First-principles data

At the r²SCAN+D3(BJ) level, Nb₅Ga (P2/m, monoclinic) (uniaxial [100] strain of -0.75%) shows a density of states within about 0.2 eV of the Fermi level of 0.838 states/eV per atom.
At the PBEsol level, aluminium diboride (AlB₂) (P6/mmm, hexagonal) (under uniaxial strain of +1% in the [0001] direction, other dimensions fixed) (remark: without LO-TO splitting) shows a highest zone-center phonon of 988 cm⁻¹. In the lab, unstrained AlB2 (hexagonal AlB2-type, P6/mmm) shows a highest zone-centre phonon of 980 cm⁻¹ (Raman scattering).
At the PET-OMat-S (machine-learned potential) level, MgLaRu2Ge2 (P4mm) shows an elastic constant C44 of 18.99 GPa, a Poisson's ratio (Hill average) of 0.310, a longitudinal speed of sound in a polycrystal of 4.398 km/s, a transverse speed of sound in a polycrystal of 2.308 km/s and an elastic Debye temperature of 282.5 K.
According to HSE06, Ga₂Al₅As₅Bi₂ (R3m, rhombohedral) (remark: doubtful: it includes the strain energy of another functional's geometry) has a formation energy of -0.39 eV per atom.
At the HSE12 level, ScMoV4 (F-43m) (remark: without LO-TO splitting) shows a highest zone-center phonon of 275 cm⁻¹.
According to r²SCAN+D3(BJ), Cd2Mg4S5Se (R3m) has an electron effective mass of 0.25 electron masses.
According to PET-OMat-S (machine-learned potential), RuPd₂NiGe₂ (P-4m2, tetragonal) (uniaxial [001] strain of +1%) (remark: without LO-TO splitting) has a highest zone-center phonon of 267 cm⁻¹.
At the r²SCAN level, LiVI3 (P63/mmc) (remark: not the ground state) shows a largest spin moment on one atom of 2.781 μB.
At the LDA level, Ge₂S₃ (R-3, rhombohedral) (remark: doubtful: it relaxed to a cell whose proportions differ from the given one's by over 8%) shows a volume of 19.0 Å³ per atom.
At the HSE06 level, AuAgSe₄ (P2/c, monoclinic) shows an electron effective mass of 0.23 electron masses.
At the HSE12s level, lithia (Li₂O) (P4₂/mnm, tetragonal) (uniaxial [100] strain of +1.5%) shows a calculated band gap of 5.50 eV. Experiment gives unstrained Li2O (Fm-3m) an optical gap of 6.6 eV (optical absorption).
At the r²SCAN level, ordered MgS₀.₂₅Te₀.₇₅ (Amm2, orthorhombic) shows an electron effective mass of 0.27 electron masses.
According to r²SCAN+D4, Ga3Al2N2Sb3 (R3m) has a density of states within about 0.2 eV of the Fermi level of 0.202 states/eV per atom.
According to LDA, Fe4ZnGa3Al4 (Imm2) (remark: doubtful: it includes the strain energy of another functional's geometry) has an energy of mixing from FeGaAl and FeZnAl in the I4mm structure of 4.958 meV/atom.
According to MACE-MPA-0 (machine-learned potential), Sr4NiAu (P4/mmm) has a lowest optical phonon at the zone centre (negative if imaginary) of 15.78 cm⁻¹.
At the PBEsol level, SrPdZn3 (I4mm) shows a resistivity times mean free path, ρλ (in the basal plane) of 10.51 10⁻¹⁶ Ω m², a resistivity times mean free path, ρλ (along c) of 18.62 10⁻¹⁶ Ω m², a Poisson's ratio (Hill average) of 0.389, a longitudinal speed of sound in a polycrystal of 3.600 km/s, a transverse speed of sound in a polycrystal of 1.536 km/s and an elastic Debye temperature of 191.9 K.
At the r²SCAN-L level, ZnTa₃B₈ (P6/mmm, hexagonal) shows a volume of 9.3 Å³ per atom.
According to LDA, Rb₂PdO₂ (Immm, orthorhombic) has a lowest optical phonon at the zone centre (negative if imaginary) of 73.66 cm⁻¹.
According to r²SCAN+D3(BJ), stannite-type Cu₂ZnSiTe₄ (+2.4% (100) biaxial strain) has a calculated band gap of 0.37 eV. When unstrained Cu2ZnSiTe4 (stannite, I-42m) is measured, the band gap is 1.47 eV (300 K, direct).
According to OFR2, CaNb₂Ru₃ (P4/mmm, tetragonal) has a density of states within about 0.2 eV of the Fermi level of 0.446 states/eV per atom.
According to GFN1-xTB (tight binding), Ti₂Ge₅C₇ (R3m, rhombohedral) (+2.4% (0001) biaxial strain) has a volume of 12.6 Å³ per atom.
According to LDA, Ca₂Rh₃Ni (R-3m, rhombohedral) has a density of states within about 0.2 eV of the Fermi level of 0.930 states/eV per atom.
At the OFR2 level, Mg2CdZn2Te5 (I-4m2) shows an electron effective mass of 0.14 electron masses.
At the r²SCAN level, AgZn₂AlS₄ (I-42m, tetragonal) shows a mean electronic relative permittivity of 5.407, a long-wavelength refractive index (mean over directions) of 2.325 and a birefringence (extraordinary less ordinary index) of -0.031.